{"compound": "ordered Ga0.5Al0.5N", "space_group": "P3m1, No. 156", "system": "Ge substituting for Ga (site 2 of 2), on 1 of 8 sublattice sites", "method": "RPBE", "remark": "doubtful: it includes the strain energy of another functional's geometry", "substitution energy [eV]": 2.69}
{"compound": "tantalum arsenide", "system": "thin film exposing the (100) face, slab thickness of about 9 Å", "method": "GGA-PBEsol", "calculated band gap [eV]": 0.00}
{"compound": "CSc2Se", "space_group": "R3m, No. 160", "method": "r2SCANh", "calculated widest gap near the Fermi level [eV]": 1.527, "calculated gap between filled and empty levels [eV]": 1.527}
{"compound": "ordered Al0.5Ga0.5As(010)", "space_group": "Cm, No. 8", "system": "t_film = 6.0 Å", "method": "DFT-LDA", "surface energy [J/m2]": 0.82}
{"compound": "BN", "space_group": "Fmm2", "system": "sheet, 1 layer", "method": "r²SCAN", "mean electron effective mass [m_e]": 0.93}
{"compound": "MoSSe", "space_group": "P3m1, No. 156", "expt.": "MoSSe (P3m1): band gap = 1.96 eV (film, 1 layer, 13 K, scanning tunnelling spectroscopy)", "method": "GFN1-xTB (tight binding)", "remark": "doubtful: it relaxed to a cell whose proportions differ from the given one's by over 8%", "calculated widest gap near the Fermi level [eV]": 0.538, "calculated gap between filled and empty levels [eV]": 0.538}
{"compound": "GaInO6Sc2", "space_group": "R3, No. 146", "system": "neutral Sc-site vacancy (site 2 of 2), 40-atom host supercell", "method": "GGA-PBEsol", "net spin moment of the cell [μB]": 3, "largest spin moment on one atom [μB]": 0.441}
{"compound": "CdI2-type magnesium bromide", "system": "Te substituting for Br, (0001)-oriented, in-plane biaxial strain of -0.5%, 1 of 18 sites doped", "method": "r2SCAN+D4", "net spin moment of the cell [μB]": 1, "largest spin moment on one atom [μB]": 0.415}
{"compound": "In5P2AsSb2", "space_group": "R3m", "system": "(11-20) surface, 4.4 Å film", "method": "r²SCAN", "mean distance to the nearest neighbour [Å]": 2.587, "distance between the film's outermost nuclei [Å]": 3.193, "shortest distance between two atoms [Å]": 2.489}
{"compound": "Ge2O8SiSn", "space_group": "Cmm2, No. 35", "method": "SevenNet-l3i5 (machine-learned potential)", "shear modulus (Hill average) [GPa]": 125.8, "Young's modulus (Hill average) [GPa]": 315.4}
{"compound": "SSeSn", "space_group": "Cm, No. 8", "system": "2D sheet, number of layers: 2", "method": "PBE+D3(BJ)", "remark": "doubtful", "electron affinity [eV]": 5.17}
{"compound": "AgAlCl6Cs2", "space_group": "Fm-3m, No. 225", "system": "neutral Cs-site vacancy, relative to the pure elements, supercell of 40 atoms", "method": "GGA-PBEsol", "formation energy [eV]": 5.14}
{"compound": "AlGa3In2S2Se4", "system": "2D sheet", "method": "r²SCAN", "mean distance to the nearest neighbour [Å]": 2.425, "height between the outermost atoms [Å]": 5.183, "lattice constant a [Å]": 3.797, "lattice constant b [Å]": 19.75, "mean distance from Ga to its 4 nearest neighbours [Å]": 2.450, "mean distance from Al to its 4 nearest neighbours [Å]": 2.419}
{"compound": "NbS2Se2Ta", "space_group": "P3m1, No. 156", "system": "As substituting for S (next to 3 Nb), 5.56% As substitution", "method": "optB88-vdW", "density of states within about 0.4 eV of the Fermi level [states/eV per atom]": 0.571}
{"compound": "GaAl3O6", "space_group": "R3", "system": "Zn substituting for Al (site 1 of 3), 1 in 12", "method": "GGA-PBEsol", "lattice constant a [Å]": 4.855, "lattice constant c [Å]": 13.17, "mean distance from the doped site to its 6 nearest neighbours [Å]": 2.037, "change in volume per atom [%]": 1.329}
{"compound": "LaYTa2O8", "space_group": "C2", "system": "neutral Ta vacancy (site 2 of 2), 24-atom cell", "method": "r²SCAN", "net spin moment of the cell [μB]": 1, "largest spin moment on one atom [μB]": 0.380}
{"compound": "GaIn2S3Se", "space_group": "P3m1, No. 156", "system": "2D sheet, layer count 1", "method": "r2SCAN+D3(BJ)", "remark": "doubtful", "work function [eV]": 3.78}
{"compound": "O6Pb2SnTi", "space_group": "Fm-3m, No. 225", "method": "GGA-PBE", "lattice constant a [Å]": 8.095, "density [g/cm³]": 8.478, "mean distance to the nearest neighbour [Å]": 2.162, "mean distance from Pb to its 12 nearest neighbours [Å]": 2.862}
{"compound": "HfS2", "space_group": "P63/mmc", "system": "sheet, 4 layers", "method": "rev-vdW-DF2", "mean distance to the nearest neighbour [Å]": 2.563, "height between the outermost atoms [Å]": 21.71, "mean spacing of the layers [Å]": 6.192}
{"compound": "monoclinic C5Nb6(110)", "space_group": "C2/m, No. 12", "system": "t_film = 9.0 Å", "method": "GGA-PBE", "work function [eV]": 3.20}
{"compound": "ordered AlSe0.5S0.5", "space_group": "R3m, No. 160", "system": "2D sheet, number of layers: 4", "method": "PBE+D3(BJ)", "cleavage energy [J/m2]": 0.29}
{"compound": "AsGa3NP", "space_group": "P21, No. 4", "method": "PET-OMat-S (machine-learned potential)", "shear modulus (Hill average) [GPa]": 55.48, "Young's modulus (Hill average) [GPa]": 137.6, "highest zone-centre vibration of the computed cell [cm⁻¹]": 523.0, "energy of mixing from Ga3P2N and Ga3As2N in the Cmc21 structure [meV/atom]": 3.243, "Poisson's ratio (Hill average)": 0.240, "Vickers hardness (empirical estimate) [GPa]": 8.377}
{"compound": "brannerite-type CdV2O6", "space_group": "C2/m", "system": "(010) surface, 7.1 Å film", "method": "PET-OMat-S (machine-learned potential)", "surface energy [J/m2]": 0.59}
{"compound": "Ir3Pt", "space_group": "Pmmn", "system": "(010) surface, 3.8 Å film", "method": "GGA-PBE", "work function [eV]": 5.83}
{"compound": "yttrium orthoaluminate(11-20)", "space_group": "R-3c, No. 167", "system": "t_film = 8.0 Å", "method": "r²SCAN", "electron affinity [eV]": 2.09}
{"compound": "TiNbN2", "space_group": "P-6m2", "system": "(11-20) surface, 8.8 Å film", "method": "MACE-MPA-0 (machine-learned potential)", "surface energy [J/m2]": 2.35}
{"compound": "C3NbTa2(100)", "space_group": "C2/m, No. 12", "system": "t_film = 13.3 Å", "method": "GGA-PBEsol", "work function [eV]": 3.66}
{"compound": "AlIn2N3", "system": "thin film exposing the (100) face, thickness: approx. 10 Å, indexing: ordered cell, substitution: Sb for outermost In", "method": "GGA-PBE", "ionization energy [eV]": 4.97}
{"compound": "germania", "space_group": "P43212, No. 96", "expt.": "GeO2 (P42/mnm): volume = 9.23 Å³/atom (diffraction)", "method": "PET-OMat-S (machine-learned potential)", "volume [Å³/atom]": 15.7}
{"compound": "AlAsInP", "space_group": "R3m, No. 160", "method": "HSE06@PBE", "calculated widest gap near the Fermi level [eV]": 1.267, "calculated gap between filled and empty levels [eV]": 1.267}
{"compound": "ZrTa2HfN2", "space_group": "P4mm", "system": "neutral Hf interstitial, 24-atom cell, from the pure elements", "method": "PET-MAD-S 1.6 (machine-learned potential)", "formation energy [eV]": 4.80}
{"compound": "2H-molybdenum ditelluride", "space_group": "P63/mmc, No. 194", "system": "2D sheet, layer count 1", "expt.": "MoTe2 (P63/mmc): ionisation energy = 4.9 eV ((0001) face, photoemission)", "method": "HSE06@PBE", "ionization energy [eV]": 4.96}